Calculated properties

Experiment gives Mg2SiO4 (forsterite, Pnma) a band gap of 8.7 eV (300 K, normal-incidence specular reflectance). With DFT (r2SCAN), we obtain for Mg₂SiO₄ in I-42d, #122 a calculated band-gap energy of 5.3 eV.
In the lab, Ca2SiO4 (P21/c) shows a bulk modulus of 103 GPa (powder). With DFT (r2SCAN), we obtain for Ca₂SiO₄ in Pna2₁, #33 an incompressibility of 95 GPa.
Calculations on the (10-14) surface of Ca2C2Te in R-3m with DFT (r2SCAN) yield an IP of 4.3 eV.
Calculations on HgCd₂O₃ in R-3m, #166 with AFQMC on cohesion (with the RPA's size correction) yield a cohesive energy from auxiliary-field quantum Monte Carlo of 2.81 eV per atom and a fraction of the cohesive energy due to electron correlation of 62 %.
With DFT (r2SCAN), we obtain for Cr₆Ga₃CN₂ in P6₃22, #182 a mean atomic volume of 12 Å3/atom.
With DFT (r2SCAN), we obtain for the (100) surface of K5SiP3 in P21/c a γ_surf of 0.3 J/m^2.
With r2SCAN+U, we obtain for the (010) facet of LuCuO₃ in Pnma, #62 an IP of 6.3 eV.
With DFT (r2SCAN), we obtain for CoNiPd₂Cu in I4mm, #107 a net magnetization of 0.6 μ_B/atom.
Calculations on AcThPO₂ in P3m1, #156 with DFT (r2SCAN) yield a density of 8.36 g/cm³, a decomposition energy (negative if stable) of 110 meV/atom and a cohesive energy (E_coh) of 6.81 eV per atom.
With DFT (r2SCAN), we obtain for SrMo2O6 in Pbcn a mean atomic volume of 13 Å3/atom.
Measurements on BaCl2 (Fm-3m) find a volume of 32.95 Å³/atom (diffraction). Calculations on Fe2P-type BaCl₂ with r2SCAN+rVV10 yield a mean atomic volume of 29 Å3/atom.
Calculations on Fe15Pd in Pm-3m with DFT (r2SCAN) yield a G-modulus of 67 GPa and a modulus of elasticity of 178 GPa.
Calculations on LaIn₃O₆ in P-3m1, #164 with DFT (r2SCAN) yield a calculated band-gap energy of 1.3 eV.
When La2CuO4 (Cmce) is measured, the bulk modulus is 114.5 GPa (polycrystal, 298 K, high-density powder samples). Calculations on orthorhombic La₂CuO₄ with DFT (r2SCAN) yield an incompressibility of 135 GPa.
Calculations on In₂SbSe₅ in C2/m, #12 with r2SCAN+rVV10 yield a calculated band-gap energy of 0.0 eV.
With DFT (r2SCAN), we obtain for CuGaAlPN₄ in I-4, #82 an incompressibility of 215 GPa.
With r2SCAN+rVV10, we obtain for ordered In₀.₅Ga₀.₅Sb in C2/m, #12 an incompressibility of 45 GPa.
With DFT (r2SCAN), we obtain for the (010) facet of Sc₂Mn₃Co in Cmcm, #63 an E_vac − EF of 3.5 eV.
With r2SCAN+rVV10, we obtain for Y2TiSnO6 in P21/m a formation energy per atom of -3.3 eV per atom.
With DFT (r2SCAN), we obtain for Ba₂Mn₃ZnGe₄ in P4/nmm, #129 a density of 6.04 g/cm³, a decomposition energy (negative if stable) of 3 meV/atom, a cohesive energy (E_coh) of 3.55 eV per atom and a DOS at EF of 0.14 per eV per atom.
When MgNb2O6 (Pbcn) is measured, the volume is 11.31 Å³/atom (diffraction). With DFT (r2SCAN), we obtain for MgNb2O6 in P42/mnm (no spin) a mean atomic volume of 11 Å3/atom.
Calculations on Zr₆SnSi₂ in Pnnm, #58 with DFT (r2SCAN) (remark: the magnetic order is undecided) yield a net magnetization of 0.1 μ_B/atom.
Calculations on ScGa₅As in P2₁/c, #14 with DFT (r2SCAN) yield a mean atomic volume of 20 Å3/atom.
With DFT (r2SCAN), we obtain for Mn₂Co₅Sn in Amm2, #38 a net magnetization of 1.9 μ_B/atom.
With r2SCAN+U, we obtain for Fe₂O(O₂)₂ in I422, #97 an incompressibility of 115 GPa.
Calculations on IrZn₄C₃ in P-1, #2 with DFT (r2SCAN) yield a mean atomic volume of 13 Å3/atom.
With DFT (r2SCAN), we obtain for BaMn₃S₄ in P3₁21, #152 (remark: the magnetic order is undecided) a net magnetization of 0.2 μ_B/atom.
Calculations on ScW in P2/c with DFT (r2SCAN) (remark: the magnetic order is undecided) yield a net magnetization of 0.0 μ_B/atom.
With DFT (r2SCAN), we obtain for CaMn₃O₄ in P6₃mc, #186 a formation energy per atom of -2.2 eV per atom.
Calculations on Ba2ScCrN4 in P-1 with DFT (r2SCAN) yield a mean atomic volume of 17 Å3/atom.
With DFT (r2SCAN), we obtain for the (112) surface of RaCdO2 in I4/mcm an IP of 4.3 eV.
Calculations on the (201) facet of zeta-V₂O₅ with DFT (r2SCAN) yield an IP of 8.7 eV.